First-principles data

crystal  symmetry  case  method  remark  result  experiment
HfPtAl(20-21) surface  P-62m  -  r2SCAN  -  surface energy γ 1.96 J/m2  -
La2Rh3Ga(11-23) surface  R-3m  -  r2SCAN  -  WF 3.12 eV  -
Hf12Sn3OsO32  C2  -  r2SCAN  -  mass density 9.14 g/cc; energy relative to competing phases 54 meV/atom; cohesive energy E_c 7.07 eV atom⁻¹  -
cubic pyrochlore Ca2Nb2O7  -  -  a search for hops corrected in HSE06 (with a learned potential, which alone relaxed some or all structures)  -  HSE06 migration barrier of interstitial Cu along the lowest-energy path 1.828 eV  -
BiTiNbO6  Pna2_1  -  HSE06  -  computed electronic band gap 3.67 eV  -
Sc2Mn3Ir(100) surface  C2/m  -  r2SCAN  -  WF 3.76 eV  -
Ca2GeO4(001) surface  Imma  -  band alignment in G0W0 (on r2SCAN's bands)  about 1.3 eV less on a face of like energy  G0W0 ionization potential of the most stable surface 7.77 eV; EA (G0W0, most stable surface) 1.77 eV  -
Al2AsP  P-4m2  interstitial Br  r2SCAN, against HSE06's band edges  -  donor level below the CBM 0.36 eV; trap depth of the deepest defect level, relative to the nearest band edge 0.36 eV  -
tetragonal BaTiO3  P4mm  -  r2SCAN+rVV10  -  volume 12.8 Å3/atom  volume 12.86 Å³/atom (diffraction)
Mg8Sc15GaO32  R-3m  -  r2SCAN0  -  mass density 3.68 g/cc; energy relative to competing phases 55 meV/atom  -
Mg4GeS6  Cc  -  the study of doping limits (r2SCAN, against HSE06's band edges)  -  n-type pinning energy below the CBM 0.55 eV  -
GdZnGe  P63/mmc  -  r2SCAN  -  K_0 83 GPa  -
full-Heusler Ru2VSi  -  -  r2SCAN  the magnetic order is undecided  maximum local moment m_max 0.94 μ_B; J_s 0.00 T; magnitude of the spin polarisation P at the Fermi energy 0.00 %; energy of the lowest non-ferromagnetic order relative to the ferromagnetic state -3 meV per magnetic atom  -
Sr2Sn  Pnma  -  HSE06  -  computed smallest direct gap 0.53 eV  -
HfNbN2  P4/mmm  (110) surface  r2SCAN+rVV10  -  surface energy γ 1.74 J/m2  -
BaMg2P2  P-3m1  -  HSE06  -  computed smallest direct gap 2.49 eV; computed band gap with SOC 1.76 eV  -
AgIn3As2Te2(001) surface  P-4m2  -  r2SCAN+rVV10  -  χ (semilocal DFT) 4.68 eV; semilocal IP 4.85 eV  -
Pb16Ti7GeO32  Cm  -  r2SCANh  -  E_form -1.99 eV atom⁻¹  -
Mg3WO6(10-17) surface  R3  -  r2SCAN+rVV10  -  surface energy γ 1.44 J/m2  -
CoAl4  Cmmm  point defect C_i  r2SCAN  -  binding energy for single-C insertion -1.63 eV; volume change on inserting one C atom 9.9 Å³; change in total cell magnetisation on addition of one carbon atom 0.00 μ_B  -
Cs3Hg2MnCl9  P-3m1  -  r2SCAN+rVV10  -  maximum local moment m_max 4.36 μ_B; J_s 0.00 T; energy of the lowest non-ferromagnetic order relative to the ferromagnetic state -20 meV per magnetic atom  -
LiGeTe2  P-1  -  r2SCAN+rVV10  -  K_0 22 GPa  -
Ni2AuAl  P4/mmm  -  r2SCAN  -  volume 12.8 Å3/atom  -
Sn8IrW7O32  P1  -  r2SCAN  -  modulus of elasticity in shear 47 GPa; tensile modulus 117 GPa  -